Computed values

Al2Ti10Mo4N15 [I4/mmm] by a learned potential, on a structure that the potential relaxed and DFT didn't => equilibrium volume V_0 from ML force field relaxation only (no DFT relaxation) 9.60 Å3/atom, formation energy from a machine-learning potential on its own relaxed structure without DFT relaxation -1.326 eV per atom, MLIP energy above competing phases (MLIP-relaxed structure, no DFT relaxation) 131 meV/atom
Na2Hf5Ti2N8 [P-3m1] by a learned potential, on a structure that the potential relaxed and DFT didn't => equilibrium volume V_0 from ML force field relaxation only (no DFT relaxation) 12.41 Å3/atom, formation energy from a machine-learning potential on its own relaxed structure without DFT relaxation -1.590 eV per atom, MLIP energy above competing phases (MLIP-relaxed structure, no DFT relaxation) 63 meV/atom
BeGaSiBN4 [Pc] by a learned potential, on a structure that the potential relaxed and DFT didn't => equilibrium volume V_0 from ML force field relaxation only (no DFT relaxation) 8.26 Å3/atom, formation energy from a machine-learning potential on its own relaxed structure without DFT relaxation -1.103 eV per atom, MLIP energy above competing phases (MLIP-relaxed structure, no DFT relaxation) 99 meV/atom
K16Mo7O29 [Pm] by a learned potential, on a structure that the potential relaxed and DFT didn't => equilibrium volume V_0 from ML force field relaxation only (no DFT relaxation) 19.01 Å3/atom, formation energy from a machine-learning potential on its own relaxed structure without DFT relaxation -2.145 eV per atom, MLIP energy above competing phases (MLIP-relaxed structure, no DFT relaxation) 43 meV/atom
Hf9VSi4 [Fmmm] by a learned potential, on a structure that the potential relaxed and DFT didn't => equilibrium volume V_0 from ML force field relaxation only (no DFT relaxation) 18.47 Å3/atom, formation energy from a machine-learning potential on its own relaxed structure without DFT relaxation -0.617 eV per atom, MLIP energy above competing phases (MLIP-relaxed structure, no DFT relaxation) 46 meV/atom
Pd2Zn2In [P4/mbm] by a learned potential, on a structure that the potential relaxed and DFT didn't => equilibrium volume V_0 from ML force field relaxation only (no DFT relaxation) 15.89 Å3/atom, formation energy from a machine-learning potential on its own relaxed structure without DFT relaxation -0.479 eV per atom, MLIP energy above competing phases (MLIP-relaxed structure, no DFT relaxation) 84 meV/atom
Sc3Zr6Ga2Ge6Te [Pmmn] by a learned potential, on a structure that the potential relaxed and DFT didn't => equilibrium volume V_0 from ML force field relaxation only (no DFT relaxation) 19.31 Å3/atom, formation energy from a machine-learning potential on its own relaxed structure without DFT relaxation -0.885 eV per atom, MLIP energy above competing phases (MLIP-relaxed structure, no DFT relaxation) 28 meV/atom
Ga2WN4 [R-3] by a learned potential, on a structure that the potential relaxed and DFT didn't => equilibrium volume V_0 from ML force field relaxation only (no DFT relaxation) 13.72 Å3/atom, formation energy from a machine-learning potential on its own relaxed structure without DFT relaxation -0.336 eV per atom, MLIP energy above competing phases (MLIP-relaxed structure, no DFT relaxation) 191 meV/atom
Cs3NaTa4N8 [P1] by a learned potential, on a structure that the potential relaxed and DFT didn't => equilibrium volume V_0 from ML force field relaxation only (no DFT relaxation) 19.75 Å3/atom, formation energy from a machine-learning potential on its own relaxed structure without DFT relaxation -0.907 eV per atom, MLIP energy above competing phases (MLIP-relaxed structure, no DFT relaxation) 47 meV/atom
TiNb3Al8 [P4mm] by a learned potential, on a structure that the potential relaxed and DFT didn't => equilibrium volume V_0 from ML force field relaxation only (no DFT relaxation) 15.95 Å3/atom, formation energy from a machine-learning potential on its own relaxed structure without DFT relaxation -0.399 eV per atom, MLIP energy above competing phases (MLIP-relaxed structure, no DFT relaxation) 32 meV/atom
TlSbO3 [P213] by a learned potential, on a structure that the potential relaxed and DFT didn't => equilibrium volume V_0 from ML force field relaxation only (no DFT relaxation) 14.38 Å3/atom, formation energy from a machine-learning potential on its own relaxed structure without DFT relaxation -1.380 eV per atom, MLIP energy above competing phases (MLIP-relaxed structure, no DFT relaxation) 45 meV/atom [experimental value: TlSbO3 (P6322): volume = 17.40 Å³/atom (diffraction)]
Nb2Co2Sn [P4/mbm] by a learned potential, on a structure that the potential relaxed and DFT didn't => equilibrium volume V_0 from ML force field relaxation only (no DFT relaxation) 15.14 Å3/atom, formation energy from a machine-learning potential on its own relaxed structure without DFT relaxation -0.163 eV per atom, MLIP energy above competing phases (MLIP-relaxed structure, no DFT relaxation) 106 meV/atom
MgZr6C2 [P31m] by a learned potential, on a structure that the potential relaxed and DFT didn't => equilibrium volume V_0 from ML force field relaxation only (no DFT relaxation) 20.35 Å3/atom, formation energy from a machine-learning potential on its own relaxed structure without DFT relaxation -0.320 eV per atom, MLIP energy above competing phases (MLIP-relaxed structure, no DFT relaxation) 185 meV/atom
HgHfO3 [R-3] by a learned potential, on a structure that the potential relaxed and DFT didn't => equilibrium volume V_0 from ML force field relaxation only (no DFT relaxation) 13.40 Å3/atom, formation energy from a machine-learning potential on its own relaxed structure without DFT relaxation -2.417 eV per atom, MLIP energy above competing phases (MLIP-relaxed structure, no DFT relaxation) 109 meV/atom
MoSi7Se8S7Br [P1] by a learned potential, on a structure that the potential relaxed and DFT didn't => equilibrium volume V_0 from ML force field relaxation only (no DFT relaxation) 24.89 Å3/atom, formation energy from a machine-learning potential on its own relaxed structure without DFT relaxation -0.550 eV per atom, MLIP energy above competing phases (MLIP-relaxed structure, no DFT relaxation) 137 meV/atom
Y5Si4 [P6/mmm] by a learned potential, on a structure that the potential relaxed and DFT didn't => equilibrium volume V_0 from ML force field relaxation only (no DFT relaxation) 22.54 Å3/atom, formation energy from a machine-learning potential on its own relaxed structure without DFT relaxation -0.770 eV per atom, MLIP energy above competing phases (MLIP-relaxed structure, no DFT relaxation) 78 meV/atom